Within PET-OMAD-S (machine-learned potential), OsSi (P63/mmc) (started as wurtzite) is found to have an energy relative to the P213 structure of 869.8 meV/atom. GeSi4 (R3m, #160) (uniaxial [11-20] strain of +3%, laterally clamped) was studied in GFN1-xTB (tight binding), where its energy relative to the unstrained cell equals 8.612 meV/atom and its uniaxial stress, positive in tension equals 3.949 GPa. GeScInTe4 (R3m) was studied in rev-vdW-DF2, where its volume equals 29.7 Å³/atom. ZrTi3O8 (P2, #3) (uniaxial [001] strain of +1.6%, laterally clamped) was studied in r2SCAN, where its mean distance to the nearest neighbour equals 1.899 Å, its shortest distance from O to its first shell of neighbours equals 1.867 Å and its longest distance from O to its first shell of neighbours equals 2.204 Å. Within PBE+U, rhombohedral FeF3 (R-3c, #167) (biaxially strained by +3% in the (0001) plane, cell otherwise fixed) is found to have a largest spin moment on one atom of 4.463 μB. In experiments on unstrained FeF3 (rhombohedral, R-3c), the ordered moment is 4.45 μB (for Fe, neutron diffraction). Within PBE, Zn3CTe (Pmmm, #47) is found to have a calculated band gap of 0.00 eV. IrCo2Al (P4/mmm) was studied in SCAN, where its density of states within about 0.2 eV of the Fermi level equals 0.773 states/eV per atom, its mean Fermi velocity equals 3.323 10⁵ m/s, its spin polarisation near the Fermi level equals -7.73 % and its largest spin moment on one atom equals 1.316 μB. Within GFN1-xTB (tight binding), Si2CN4 (Aea2, #41) (+2.4% isotropic strain within the (001) plane) is found to have an energy relative to the unstrained cell of 16.41 meV/atom and a mean in-plane stress, positive in tension of 7.523 GPa. Within PBE+D3(BJ), α-Sn (Fd-3m, #227) is found to have a shear modulus (Hill average) of 21.74 GPa, a Young's modulus (Hill average) of 54.64 GPa, an elastic constant C11 of 57.91 GPa, an elastic constant C12 of 27.19 GPa, an elastic constant C44 of 27.43 GPa and a Poisson's ratio (Hill average) of 0.257. When it is measured, the C11 is 69 GPa (semiconducting form), the C12 is 29.3 GPa (gray tin) and the C44 is 36.2 GPa (inelastic neutron scattering). When Sn (beta (white tin), I41/amd) is measured, the Poisson's ratio is 0.33. When Sn (tetragonal, I41/amd) is measured, the shear modulus is 18 GPa (298 K). When Sn (β, I41/amd) is measured, the Young's modulus is 50 GPa (298 K). Ba2LiScO4 (P4/mmm) (+1% biaxial strain in the (001) plane, other dimensions held) was studied in HSE06, where its calculated band gap equals 3.07 eV. hexagonal close-packed Ti was studied in optB88-vdW (remark: without LO-TO splitting), where its top optical phonon equals 188 cm-1. Within MACE-MPA-0 (machine-learned potential), GeTi2O6 (C222, #21) is found to have an energy of formation of -2.72 eV/atom. HgMnGaF6 (P321, #150) was studied in PBE+U, where its energy of formation equals -2.46 eV/atom. Within GFN1-xTB (tight binding), In4P3As (Amm2) (+1% uniaxial strain along [001]) is found to have an energy relative to the unstrained cell of 0.372 meV/atom and a uniaxial stress, positive in tension of 0.422 GPa. Within GLLB-SC, Na4AgCl5 (Immm, #71) (ε_[010] = -1.5%, uniaxial) (remark: doubtful) is found to have a hole mass (harmonic mean over directions) of 1.618 m_e. Within PBE, MnFe2Ni9 (P4/mmm, #123) (-1% isotropic strain within the (001) plane) is found to have a density of states within about 0.4 eV of the Fermi level of 0.812 states/eV per atom, a spin polarisation near the Fermi level of -33.70 % and a largest spin moment on one atom of 3.152 μB.